Computed values

[r2SCAN+rVV10] ordered Hf0.5Zr0.25Ti0.25O2 [Cmmm], -2.4% biaxial strain in the (010) plane: calculated lowest direct bandgap = 3.254 eV
[GGA-PBE] O6 Pb1 Sr1 Ti2 [Pmn21] (remark: doubtful): average electron effective mass = 0.66 m0
[GGA-PBE] β-Ge3N4 [P63/m], +2% biaxial strain in the (0001) plane, other dimensions held: average nearest-neighbor distance = 1.880 Å, shortest bond length from Ge to its first coordination sphere = 1.879 Å, maximum first-shell Ge–neighbour separation r_max = 1.899 Å
[GGA-PBE] Sn3Si7 [Imm2] (remark: doubtful: it includes the strain energy of another functional's geometry): ΔE_f = 0.13 eV atom⁻¹
[GGA-PBEsol] ZnHg3Te4 [Cm]: calculated energy band gap = 0.00 eV
[r²SCAN] IrO2 [P42/mnm], -2% uniaxial strain along [110]: cell volume per atom = 10.5 Å3/atom; vs experiment: unstrained IrO2 (P42/mnm): volume 10.68 Å³/atom (diffraction)
[GGA-PBE] Nb1 O4 Ru1 [Cmmm] (remark: doubtful: it includes the strain energy of another functional's geometry): ΔE_f = -1.81 eV atom⁻¹
[MACE-MPA-0+D3(BJ) (machine-learned potential)] ordered CoGe0.5Si0.5 [P21], -1.5% uniaxial strain along [100]: cell volume per atom = 11.1 Å3/atom
[GGA-PBEsol] Co1 Ni3 Si4 [Pm]: ΔE_f = -0.61 eV atom⁻¹
[rSCAN] Ge4 Sc1 V1 [F222]: D(E) averaged from about 0.2 eV below to about 0.2 eV above E_F = 0.391 states/eV per atom
[PET-MAD-S 1.6 (machine-learned potential)] Au1 Nb1 P2 [R-3m] (remark: doubtful: it relaxed to a cell whose proportions differ from the given one's by over 8%): cell volume per atom = 17.0 Å3/atom
[GGA-PBEsol] As5 In4 N1 Sb1 Sc1 [P3m1]: cell volume per atom = 26.8 Å3/atom
[r²SCAN] Cu2 S4 W1, sheet, +4% uniaxial strain in its plane, at right angles to a shortest lattice vector (remark: without LO-TO splitting): highest-frequency Γ mode without LO–TO splitting = 458 cm^-1
[GGA-PBEsol] ordered In0.5Al0.5Sb [P3m1], on the lattice of InGaSb2 (remark: without LO-TO splitting): highest-frequency Γ mode without LO–TO splitting = 307 cm^-1
[LDA] Au (remark: doubtful): bulk elastic modulus = 198 GPa; vs experiment: bulk modulus 167 GPa (fcc, commercial purity)
[r²SCAN] Y2O3 [P21/m], -0.75% biaxial strain in the (010) plane: unit-cell edge length a = 9.033 Å, b-axis lattice constant = 3.398 Å, c lattice constant = 9.213 Å, calculated density = 5.530 g/cm3, average nearest-neighbor distance = 2.246 Å, shortest bond length from O to its first coordination sphere = 2.177 Å; vs experiment: unstrained Y2O3 (cubic, Ia-3): density 5.03 g/cm³ (X-ray density)
[PBEsol+D3] trigonal Te [P3121], -1.5% biaxial strain in the (0001) plane (remark: without LO-TO splitting): highest-frequency Γ mode without LO–TO splitting = 116 cm^-1; vs experiment: unstrained Te (crystalline tellurium (helical chains), P3121): highest zone-centre phonon 144 cm⁻¹ (Raman spectroscopy)
[r²SCAN] B2 MgAu [Pm-3m]: cell volume per atom = 17.4 Å3/atom; vs experiment: volume 17.31 Å³/atom (diffraction)
[r²SCAN] C1 Ge4 Si3 Sn2 [Imm2]: cell volume per atom = 21.4 Å3/atom
[WC] ordered Sn0.5Si0.5O2 [Cmmm], -1.5% biaxial strain in the (001) plane, other dimensions held: calculated lowest direct bandgap = 2.506 eV
[r2SCAN+rVV10] 3R graphite (C), started as C2/m: Voigt–Reuss–Hill shear modulus = 122.0 GPa, Young's modulus E in the Hill approximation = 294.1 GPa, energy difference ΔE relative to the diamond-type (A4) structure = -67.25 meV atom⁻¹, Poisson's ratio (Voigt–Reuss–Hill average) = 0.205; vs experiment: C (diamond, Fd-3m): shear modulus 532.6 GPa (single crystal, GHz-ultrasonic interferometry), Young's modulus 1200 GPa (298 K), Poisson's ratio 0.07 (298 K)
[GGA-PBEsol] L12 NbZn3: D(E) averaged from about 0.2 eV below to about 0.2 eV above E_F = 0.340 states/eV per atom, ⟨v_F⟩ = 5.563 10⁵ m/s, Voigt–Reuss–Hill shear modulus = 81.16 GPa, Young's modulus E in the Hill approximation = 204.1 GPa, elastic stiffness c11 = 218.3 GPa, elastic stiffness c12 = 100.8 GPa
[PBE+D3] Al1 F1 Pb1 S2 [P4/mmm], +2.25% shear strain between [001] and [100] (remark: doubtful; without LO-TO splitting): highest-frequency Γ mode without LO–TO splitting = 400 cm^-1
[MACE-MPA-0 (machine-learned potential)] AgGaSeTe [Cc], +2.4% biaxial strain in the (001) plane: cell volume per atom = 29.0 Å3/atom